Simulation summary

crystal, symmetry, case, method, remark, result, measured
monoclinic MgZn2O3, #8, Cm order with 39% unlike pairs, DFT (PBE), doubtful: it includes the strain energy of another functional's geometry, formation energy from the elements -1.8 eV per atom, -
Cd2MgTe3, I-4m2, -, PET-OMat-S (machine-learned potential), -, C44 17.53 GPa; VRH Poisson's ratio 0.338; longitudinal sound speed in the polycrystalline material 3.243 km s⁻¹; shear sound speed (polycrystalline) 1.603 km s⁻¹; θD from the mean sound velocity 162.7 K, -
SiO2, P212121, -0.75% biaxial strain in the (100) plane, DFT (PBE), -, atomic volume 15 A^3/atom, unstrained SiO2 (P212121): volume = 15.57 Å³/atom (diffraction)
GeCSi2O8, P3, at 5 GPa, DFT (PBE), -, atomic volume 13 A^3/atom, -
orthorhombic TiTa2Al9, #69, +1.5% biaxial strain in the (001) plane, DFT (PBEsol), -, atomic volume 16 A^3/atom, -
orthorhombic AuPb2Sn2, #37, -, DFT (r2SCAN), -, formation energy from the elements 0.0 eV per atom, -
fcc cadmium, -, -, DFT (r2SCAN), -, electronic DOS in a window of about ±0.2 eV centered on the Fermi energy 0.367 states/eV per atom; C11 78.85 GPa; C12 41.62 GPa; C44 -5.82 GPa, -
RuCoNiSi6, P3m1, -0.75% uniaxial strain along [0001], vdW-DF-C09, -, electronic DOS in a window of about ±0.2 eV centered on the Fermi energy 0.376 states/eV per atom, -
orthorhombic MnFe7, #65, -0.5% biaxial strain in the (010) plane, DFT (PBEsol), -, a-axis lattice constant 2.764 Å; b-axis lattice constant 3.946 Å; lattice parameter c 15.74 Å; ρ 8.627 g/cm³; mean nearest-neighbour (NN) spacing 2.402 Å; minimum first-shell distance around Mn 2.397 Å, -
CdHg3STe3, Pmm2, +2.25% uniaxial strain along [100], DFT (r2SCAN), -, elastic strain energy 1.842 meV per atom; uniaxial stress (tension positive) 0.764 GPa, -
tetragonal BaY2Mn2O7, #139, -, PBE+U, -, largest local magnetic moment (spin contribution) 3.960 μ_B, -
L21 Ni2MnGa, -, "+1.5% uniaxial strain along [111], other dimensions held", DFT (PBE), -, electronic DOS in a window of about ±0.2 eV centered on the Fermi energy 0.683 states/eV per atom; mean Fermi speed 4.228 10⁵ m/s; degree of spin polarisation around EF -33.46 %; largest local magnetic moment (spin contribution) 3.251 μ_B, "unstrained Ni2MnGa (L2_1, Fm-3m): ordered moment = 2.74 μB (for Mn, extrapolated to 0 K by fit, polarised neutron scattering)"
orthorhombic W2Ga2BC, #38, -, DFT (PBEsol), -, electronic DOS in a window of about ±0.2 eV centered on the Fermi energy 0.449 states/eV per atom, -
ReNiAs, F-43m, on the lattice of ReNiSb, DFT (PBEsol), "doubtful: differences from other cells or methods may come from unequal k-meshes, smearings or other settings", lowest optical-branch frequency at the BZ center (negative for an imaginary mode) 60.46 cm^-1, -
rhombohedral AlGaO3, #161, -, PBE0, -, theoretical band gap 6.8 eV, "AlGaO3 (alloy, R-3c): band gap = 6.45 eV (film, XPS energy-loss onset)"
4H-silicon carbide, -, -1% biaxial strain in the (0001) plane, DFT (PBEsol), -, elastic strain energy 4.002 meV per atom; ⟨σ∥⟩ (tension positive) -6.231 GPa, -
InGaSSe, -, "atomically thin sheet, -0.5% biaxial strain in its plane", DFT (r2SCAN), doubtful, ionization energy 6.0 eV, -
tetragonal HfSn3Se8, #121, +1.5% biaxial strain in the (001) plane, PET-OMAD-S (machine-learned potential), -, atomic volume 25 A^3/atom, -
hexagonal TiNbN2, #187, -, PET-OMAD-S (machine-learned potential), -, lowest optical-branch frequency at the BZ center (negative for an imaginary mode) 197.3 cm^-1, -
rutile (titanium dioxide), -, +0.5% biaxial strain in the (001) plane, DFT (r2SCAN), -, elastic strain energy 0.612 meV per atom; ⟨σ∥⟩ (tension positive) 1.881 GPa, -
monoclinic CoPdGe2, #4, -, MACE-MPA-0 (machine-learned potential), -, formation energy from the elements -0.2 eV per atom, -
monoclinic Ta3Hf2MnSb2, #6, -, DFT (PBEsol), -, electronic DOS in a window of about ±0.2 eV centered on the Fermi energy 0.721 states/eV per atom; degree of spin polarisation around EF -15.64 %; largest local magnetic moment (spin contribution) 1.937 μ_B, -
orthorhombic Mg2Cd, #63, +2.4% uniaxial strain along [010], DFT (PBE), -, atomic volume 22 A^3/atom, -
rhombohedral Au6CdZrSe6, #146, -, PET-MAD-S 1.6 (machine-learned potential), -, formation energy from the elements -0.3 eV per atom, -